- cubic YPd2Sn (Fm-3m), under 2.5 GPa pressure: r2SCAN+SOC D(E) averaged from about 0.2 eV below to about 0.2 eV above E_F 0.471 states/eV per atom, mean Fermi speed 5.332 10⁵ m/s
- tetragonal Ba2Sn (I4/mmm): vdW-DF2 D(E) averaged from about 0.2 eV below to about 0.2 eV above E_F 1.228 states/eV per atom, mean Fermi speed 3.564 10⁵ m/s
- tetragonal MgAg2SbS4 (I-42m), lattice fixed to that of MgCu2SbS4: r2SCAN+SOC D(E) averaged from about 0.2 eV below to about 0.2 eV above E_F 0.332 states/eV per atom
- orthorhombic TaW (Cmmm): HSE06 D(E) averaged from about 0.2 eV below to about 0.2 eV above E_F 0.609 states/eV per atom, mean Fermi speed 7.837 10⁵ m/s
- hexagonal Nb4GePN2 (P-6m2): r2SCAN D(E) averaged from about 0.2 eV below to about 0.2 eV above E_F 0.469 states/eV per atom
- rhombohedral Zr2Ir3Cd2 (R-3m), ε_[1-100] = +2.4%, uniaxial: HSEsol D(E) averaged from about 0.2 eV below to about 0.2 eV above E_F 0.395 states/eV per atom, E_strain 5.672 meV/atom, tension-positive uniaxial stress 3.879 GPa
- trigonal OsPt2 (P-3m1): PBEsol D(E) averaged from about 0.2 eV below to about 0.2 eV above E_F 1.102 states/eV per atom, mean Fermi speed 4.693 10⁵ m/s, direction-averaged ω_p 7.682 eV, intraband plasma frequency ω_p (E ∥ ab) 8.156 eV, intraband plasma frequency ω_p (E ∥ c) 6.634 eV, ρ_0λ averaged over transport directions 4.975 10⁻¹⁶ Ω m²
- Mn2AlB2 MAB phase (Cmmm), +3% biaxial strain in the (001) plane: PBEsol D(E) averaged from about 0.2 eV below to about 0.2 eV above E_F 0.576 states/eV per atom, spin polarisation near the Fermi level 11.64 %, largest local spin magnetic moment μ_spin 0.518 Bohr magnetons, E_strain 25.08 meV/atom, avg. in-plane stress (+ = tension) 13.90 GPa [experiment: unstrained Mn2AlB2 (Cmmm): ordered moment = 0.71 μB (for Mn, at 1.6 K, by neutron diffraction)]
- monoclinic Ru5Ge (P2/m), ε_[010] = +1%, uniaxial: SOGGA D(E) averaged from about 0.2 eV below to about 0.2 eV above E_F 1.050 states/eV per atom, E_strain 1.044 meV/atom, tension-positive uniaxial stress 2.567 GPa
- hexagonal ZrOsSi (P-62m), lattice fixed to that of ZrOsGe: HISS D(E) averaged from about 0.2 eV below to about 0.2 eV above E_F 0.383 states/eV per atom
- ZrNbV2Ge2 (P4mm): PBEsol D(E) averaged from about 0.2 eV below to about 0.2 eV above E_F 0.452 states/eV per atom, G_VRH 67.22 GPa, isotropic Young's modulus in the Voigt–Reuss–Hill (VRH) scheme 179.1 GPa, stiffness matrix element C11 225.1 GPa, stiffness matrix element C12 201.9 GPa, stiffness matrix element C13 101.3 GPa
- Cs3O4F (I4/mmm), on the lattice of Rb3O4F: HSE06 D(E) averaged from about 0.2 eV below to about 0.2 eV above E_F 0.810 states/eV per atom
- orthorhombic Sc2Zn (Cmcm): r2SCAN+SOC D(E) averaged from about 0.2 eV below to about 0.2 eV above E_F 0.966 states/eV per atom
- TaWSe2Te2 (P-6m2): rVV10 D(E) averaged from about 0.2 eV below to about 0.2 eV above E_F 0.748 states/eV per atom, G_VRH 15.75 GPa, isotropic Young's modulus in the Voigt–Reuss–Hill (VRH) scheme 41.64 GPa, stiffness matrix element C11 73.67 GPa, stiffness matrix element C12 42.80 GPa, stiffness matrix element C13 19.69 GPa
- tetragonal ZrTa3Ge2 (I4mm): PBEsol D(E) averaged from about 0.2 eV below to about 0.2 eV above E_F 0.365 states/eV per atom, G_VRH 66.38 GPa, isotropic Young's modulus in the Voigt–Reuss–Hill (VRH) scheme 177.3 GPa, stiffness matrix element C11 223.2 GPa, stiffness matrix element C12 185.1 GPa, stiffness matrix element C13 111.5 GPa
- cubic PtAg3 (Pm-3m), under 8 GPa pressure: WC D(E) averaged from about 0.2 eV below to about 0.2 eV above E_F 0.299 states/eV per atom, mean Fermi speed 8.159 10⁵ m/s